Calculated properties

[r2SCAN+rVV10] NaHoTe2 in R-3m: E_form = -1.56 eV per atom
[r2SCAN] Ta4Pd5Sn5 in I-4: E_form = -0.23 eV per atom
[r2SCAN] primitive tetragonal YRh4B4, spin-orbit: if heavy: Allen-Dynes logarithmic average frequency ω_ln (r2SCAN, any SOC correction included) = 18.5 meV, defect-free London length λ_L calculated with r2SCAN, including the spin-orbit correction if any = 74 nm, clean-limit coherence length (r2SCAN, with any SOC correction) = 17 nm, spread of the SC gap Δ(k) over the FS (r2SCAN, incl. any SOC correction) = 37 %, r2SCAN λ⟨ω²⟩ with spin-orbit correction where applied = 852 meV²
[phonons alone in PBEsol, with the spins held in order, at 300 K] HfCo8 in I4/mmm: electron-phonon resistivity ρ_e-ph at T = 300 K = 10.59 μΩ·cm, electron mean free path due to electron-phonon scattering at 300 K = 21.8 nm
[r2SCAN] NbSiB in Cmcm: E_form = -0.61 eV per atom
[r2SCAN] Sr2PdO3 in Pmma, NM calculation: theoretical density = 6.05 g/cm3, E_coh = 4.99 eV per atom [experiment: Sr2PdO3 (Immm): density 6.06 g/cm³ (X-ray density, X-ray powder diffraction)]
[r2SCAN] Ba2CuReN4 in P21/m: theoretical density = 6.90 g/cm3, formation energy with respect to competing phases = -81 meV per atom, E_coh = 5.09 eV per atom
[PBEsol] SrNd3Te4 in Pm-3m: shear modulus of elasticity = 26 GPa, Young modulus = 68 GPa
[r2SCAN+rVV10] alpha-MgAgSb: shear modulus of elasticity = 21 GPa, Young modulus = 58 GPa [experiment: MgAgSb (I-4c2): Young's modulus 55 GPa (polycrystal, nanostructure, indentation)]
[r2SCAN] Sr8Be2GeSi5B4O28 in P2 (remark: without LO-TO splitting): highest-frequency Γ mode without LO–TO splitting = 1432 cm^-1
[r2SCAN, from the optical spectrum] CoFe3Al8N12 in P3m1, wavelength: 555, thickness: 200: plasma frequency of the conduction electrons = 0.79 eV
[r2SCAN] chalcopyrite CdSiAs2: direction-averaged CLTE at 300 K (full QHA with r2SCAN) = 6.0 ppm/K, fraction of the positive contribution to thermal expansion canceled by modes with negative Grüneisen parameters at 300 K (r2SCAN) = 13 %, lowest principal thermal expansivity at 300 K from r²SCAN = 0.7 ppm/K, largest principal value of the r²SCAN thermal expansion tensor at 300 K = 8.4 ppm/K, minimum axial CTE at 300 K (r2SCAN) = 0.7 ppm/K
[r2SCAN] CrSi2 in I4/mmm: theoretical density = 5.16 g/cm3, formation energy with respect to competing phases = -120 meV per atom, E_coh = 4.53 eV per atom, DOS at the Fermi level = 0.05 per eV per atom [experiment: CrSi2 (P6222): density 4.94 g/cm³]
[r2SCAN] Ce2Ta3Nb3S12 in R32 (remark: the magnetic order is undecided): maximum magnetic moment on an individual atom = 1.02 μB, spontaneous magnetization = 0.00 T
[r2SCAN+rVV10] AgBi5Te2 (0001) surface in R3m: surface energy = 0.27 J/m²
[r2SCAN] sulvanite-type Cu3VTe4 in P-43m, temperature: 300: r2SCAN Boltzmann-transport lattice thermal conductivity κ_l along the best-conducting direction at 300 K = 6.39 W/(m·K), isotope-pure κ_ph at T = 300 K, averaged over directions (BTE, r2SCAN) = 6.53 W/(m·K), relative weight of four-phonon processes in the scattering of heat-conducting phonons at 300 K (r2SCAN Boltzmann transport) = 12.2 %, MFP below which phonons contribute 50% of κ_lat at 300 K (r²SCAN, BTE) = 98.7 nm, lattice thermal conductivity along the a axis at 300 K from the Boltzmann transport equation with r2SCAN = 6.39 W/(m·K), lattice thermal conductivity along the b axis at 300 K (BTE, r2SCAN) = 6.39 W/(m·K)
[phonons alone in r2SCAN, at 300 K] CaRhAl4 in Pmma, spin-orbit: if heavy: ρ_ph(300 K) from r2SCAN with any SOC correction = 17.73 μΩ·cm, electron MFP at 300 K (r²SCAN, incl. SOC correction if any) = 13.8 nm
[r2SCAN] Al2O3 in Pnnm: E_form = -3.23 eV per atom [experiment: Al2O3 (α, R-3c): formation enthalpy -1675.7 kJ/mol, or -3.4735 eV/atom]
[HSE06] SnP2O7 in P63/m: E_form = -2.15 eV per atom
[r2SCAN+rVV10] InGaSb2 in I-42d, (110) surface: ionisation energy = 4.73 eV
[r2SCAN] AlSnF5 in P2/c: magnetic moment per atom = 0.00 μ_B/atom
[r2SCAN] Tb4Ga2O9 in P21/c: shear modulus of elasticity = 62 GPa, Young modulus = 161 GPa
[Meep, on r2SCAN with the gap of HSE06] BiSbCl6 in Pmn21: wire-grid polarisation extinction ratio for 193 nm light = 28.7 dB, wire-grid polarizer transmittance at 193 nm = 27 %
[r2SCAN+DMFT at 600 K with a fixed double counting, paramagnetic, with an assumed rate for phonons] MnZn3 in P63/mmc, double counting: fixed, bands: r2scan, kelvin: 600: DMFT resistivity at 600 K = 203 μΩ·cm, DMFT Seebeck coefficient at 600 K = 3 μV/K